Calculated properties

r²SCAN+U run on Cs2AcPu2O7 (space group I4/mmm) finished: volume = 19.0 Å^3/atom
r2SCAN meta-GGA run on monoclinic FeMo2S4 (space group No. 15) finished: volume = 16.5 Å^3/atom [measured: FeMo2S4 (Cc): volume = 16.30 Å³/atom (diffraction)]
r2SCAN meta-GGA run on Mg3Pd7P2 (space group Cmmm) finished: volume = 16.3 Å^3/atom
r2SCAN meta-GGA run on Tl2ScNb6Cl18 (space group R-3) finished: volume = 23.4 Å^3/atom